formula  space group  case  theory  remark  result  lab value
InBr3  C2/m  -  HSE06+D3  -  computed minimum direct band gap 3.84 eV  -
alpha-KNO3  Pnma  -  HSE06+D3  -  clamped-ion dielectric permittivity ε(∞) 2.04  -
YAG (Y3Al5O12)  -  -  DFT-r2SCAN  the highest of several  ω_LO(Γ) 856 cm⁻¹  -
LiSrAlF6 (LiSAF)  -  -  B3LYP  -  second-order elastic constant C33 102 GPa; second-order elastic constant C44 42.5 GPa; second-order elastic constant C66 32.0 GPa  -
CsCl-type YMg  -  -  DFT (LDA)  -  bulk modulus B 46 GPa  bulk modulus = 42 GPa (Voigt average from measured stiffnesses)
KBaB5O9  P2_1/c  with r2SCAN cell and atomic positions  DFT-HSE06  -  computed minimum direct band gap 6.82 eV  -
fcc Ca  -  -  rVV10  -  bulk modulus B 18 GPa  bulk modulus = 17.2 GPa
LaCuOS  P4/nmm  -  BEEF-vdW  -  a 4.023 Å; c-axis length 8.599 Å  a = 3.999, c = 8.53 Å (X-ray diffraction)
ZrSiS  P4/nmm  -  r²SCAN0  -  a 3.546 Å; c-axis length 8.046 Å  a = 3.55, c = 8.07 Å (PbFCl type, X-ray diffraction)
GdPd3  Pm-3m  -  HSE06+D3  -  spin moment of gadolinium 7.02 μB  -
PtSe2  P-3m1  -  optB86b-vdW  the same as without the splitting, since it is a metal in optB86b-vdW  highest phonon frequency as q → 0 including the nonanalytic term 213 cm⁻¹  -
rutile IrO2  -  -  rev-vdW-DF2  -  formation energy from the elements -0.9 eV per atom  formation enthalpy = -240.2 kJ/mol
L21 Co2FeGa  -  -  HSEsol  -  mean atomic volume 11 Å³/atom  volume = 11.80 Å³/atom (diffraction)
stibiocolumbite (NbSbO4)  -  at the r2SCAN+D4 geometry  DFT-r2SCAN  -  clamped-ion dielectric permittivity ε(∞) 5.70  -
pyrite-type RuS2  -  -  PBE+D3  -  mean atomic volume 15 Å³/atom  volume = 14.72 Å³/atom (diffraction)
NaIn(TeO3)2  Pbca  -  revPBE  -  mean atomic volume 16 Å³/atom  volume = 14.96 Å³/atom (298 K, diffraction)
Ba3Dy2P4S16  Pbcn  -  DFT-PBEsol  -  mean atomic volume 24 Å³/atom  volume = 24.72 Å³/atom (293 K, diffraction)
Bi6Cu3S10I  Pnma  -  DFT-r2SCAN  -  a 17.609 Å; c-axis length 27.484 Å  a = 17.476, b = 4.008, c = 27.391 Å (296 K, diffraction, on the paper's own axes)
CaZn2N2  P-3m1  on the r2SCAN structure  G₀W₀@r²SCAN, plus r²SCAN's shift by spin-orbit coupling  -  computed minimum direct band gap 1.92 eV  band gap = 1.9 eV (crystalline CaZn2N2, powder, 300 K, optical absorption)
α-CuSCN  -  with r2SCAN cell and atomic positions  LC-ωPBE  -  computed minimum direct band gap 8.74 eV  CuSCN (rhombohedral beta-CuSCN, R3m): smallest direct gap = 3.84 eV (film, UV-vis absorption)
orthorhombic ZnAs  -  -  HSE06+D3  -  computed minimum direct band gap 1.43 eV  -
orthorhombic GeSe  -  -  LAK  -  a 11.695 Å; b-axis length 3.809 Å; c-axis length 4.973 Å  a = 10.833, b = 3.836, c = 4.395 Å (orthorhombic alpha-GeSe, single crystal, 250.7 K, Pnma setting, single-crystal XRD, on the paper's own axes)
CdI2-type GeI2  P-3m1  -  DFT-PBE  -  mean atomic volume 41 Å³/atom  GeI2 (P-6m2): volume = 32.94 Å³/atom (diffraction)
CuAl2-type Zr2Ni  -  -  PET-OMATPES (a learned potential that was trained on r²SCAN), at its own relaxed structure and not DFT's  -  formation energy from the elements -0.3 eV per atom  formation enthalpy = -93.5 kJ/mol (by direct synthesis calorimetry)